Simulation summary

* YPbPS (space group P4/mmm), (110) surface, 11.5 Å film: PBEsol computed energy band gap 0.00 eV
* Li3Ga2AlS5O (space group Cm, No. 8): PBE0@PBE computed energy band gap 3.27 eV
* Th3Ge2 (space group P4/mbm, No. 127), (101) facet, 7.3 Å thick: r2SCAN computed energy band gap 0.00 eV
* ordered MoS1.5Se0.5 (space group P2_1/m, No. 11): r2SCAN+D3(BJ) computed energy band gap 0.92 eV [observed: MoS1.5Se0.5 (alloy, P63/mmc): optical gap = 1.79 eV (1 layer, photoluminescence)]
* KRb2Bi (space group F-43m, No. 216): r2SCAN+D3(BJ) computed energy band gap 0.71 eV
* ordered GaTe0.25Se0.5S0.25 (space group P2/m, No. 10): GLLB-SC computed energy band gap 1.45 eV
* hexagonal GaP, (11-20) facet, 9.6 Å thick: PBEsol computed energy band gap 1.51 eV [observed: GaP (P63mc): band gap = 2.19 eV (nanostructure, film, 10 K, photoluminescence excitation)]
* Ta2O5 (space group Pmmn, No. 59): vdW-DF computed energy band gap 2.24 eV [observed: Ta2O5 (phase not stated): band gap = 4.2 eV (300 K)]